Computed values

When the (100) surface of titanium diantimonide [Pnma] is calculated with r2SCAN+rVV10, the surface formation energy is 0.92 J/m^2.
We ran r²SCAN on the (011) surface of SrLa2IrO6 [P21/c] and found that its surface formation energy is 1.09 J/m^2.
When the (40-3) surface of CdBe3Se4 [P21] is calculated with r²SCAN, the surface formation energy is 0.41 J/m^2.
We ran r2SCAN+rVV10 on ZnPdBa2 [R3m] and found that its E_form is -0.43 eV atom⁻¹.
We ran GGA-PBEsol on Au2Ir4Sc5K [P4/mmm] and found that its ρ is 10.91 g/cm3, its energy relative to competing phases is 59 meV per atom and its density of states at the Fermi level is 0.28 per eV per atom.
We ran r²SCAN on the (121) surface of InCuCo2Hf3Sb2 [Imm2] (no spin) (remark: may be polar) and found that its surface formation energy is 2.00 J/m^2.
When Ba2KSi [Cmcm] is calculated with r2SCAN+rVV10, the ρ is 2.72 g/cm3, the cohesion energy is 2.73 eV atom⁻¹ and the density of states at the Fermi level is 0.305 per eV per atom.
Measurements on CaSiO3 (β (wollastonite), P-1) find a density of 2.92 g/cm³. We ran r²SCAN on calcium metasilicate [I4/mcm] and found that its ρ is 4.24 g/cm3, its energy relative to competing phases is 194 meV per atom and its cohesion energy is 6.14 eV atom⁻¹.
When K3GdI6 [C2] is calculated with PBEsol ΔSCF, scaled to measurement, the estimated lowest 4f→5d absorption energy of Ce³⁺ is 3.37 eV.
When Bi15Co13Zr15 [I-4m2] is calculated with r²SCAN, the E_form is -0.40 eV atom⁻¹.
We ran HSE06 (on a learned potential's structures, which DFT didn't relax again where its forces were small, with any size correction from that potential's own relaxations, and in HSE06's lattice) on WMg3O6 [R3] (ion: Cu, by: interstitial, directions: 1) and found that its Em (Cu_i, lowest-barrier path, HSE06) is 1.61 eV.
When SrAgCuGeS4 [I-4] is calculated with HSE, the calculated energy gap is 1.86 eV.
We ran HSE on Al12CuLi8Na3O24 [P1] and found that its V/N is 10.7 A^3/atom.
We ran r²SCAN on the (110) surface of Pt2Er Laves phase and found that its workfunction is 4.10 eV.
When MgAl6As4Se4 [I-42m] is calculated with r2SCAN+rVV10, the ρ is 3.73 g/cm3, the energy relative to competing phases is 13 meV per atom and the cohesion energy is 4.00 eV atom⁻¹.
When the (01-15) surface of Ca7GeTe8F48 [R3m] is calculated with r²SCAN (remark: perhaps lowered by a distortion), the surface formation energy is 0.18 J/m^2.
When the (1-21) surface of Ba2Sr3O9 [P1] is calculated with r²SCAN, the surface formation energy is 0.38 J/m^2.
We ran r2SCAN+rVV10 on ZnMgO2 [Pna2_1] and found that its V/N is 11.7 A^3/atom.
When AlIr2Ca2 [C2/c] is calculated with r²SCAN, the bulk modulus K is 93 GPa.
When the (10-14) surface of HfMgAs2 [R-3m] is calculated with r²SCAN, the workfunction is 4.45 eV.
When Na7Fe9O18 [P-1] is calculated with r2SCAN+U+rVV10, the ρ is 4.23 g/cm3 and the energy relative to competing phases is 57 meV per atom.
We ran r²SCAN on Zr4SiB2N2 [P-6m2] and found that its net magnetization is 0.00 Bohr magnetons per atom.
We ran r2SCAN+rVV10 on C2H6ON2 [P2_1/c] and found that its bulk modulus K is 18 GPa.
We ran HSE on BiSbSeS2 [Pnma] and found that its calculated energy gap is 1.44 eV.
We ran r²SCAN on Co4W4B3C [Pm] and found that its G-modulus is 199 GPa and its tensile modulus is 504 GPa.
We ran r2SCAN+rVV10 on Pd12Y2P7 [P-6] and found that its E_form is -0.75 eV atom⁻¹.
When SiC2H4F4 [P-1] is calculated with r2SCAN+rVV10, the E_form is -1.63 eV atom⁻¹.
When a Sb-for-Te substitution in wurtzite beryllium telluride is calculated with the study of a defect (r2SCAN+rVV10, along one configuration coordinate), the room-temperature spectral width of the acceptor emission is 0.23 eV and the Huang-Rhys factor of the defect is 2.6.
We ran r²SCAN on Hf3Ni4Si4 [Immm] and found that its E_form is -0.87 eV atom⁻¹.
When the (131) surface of Fe2SiB2 [Cmmm] is calculated with r²SCAN, the surface formation energy is 1.57 J/m^2.
We ran HSE on FeBi3Sr2O12 [P-31m] and found that its V/N is 15.1 A^3/atom.
We ran r²SCAN on the (110) surface of GaBe2CuTe4 [I-4] (remark: may be polar) and found that its surface formation energy is 0.46 J/m^2.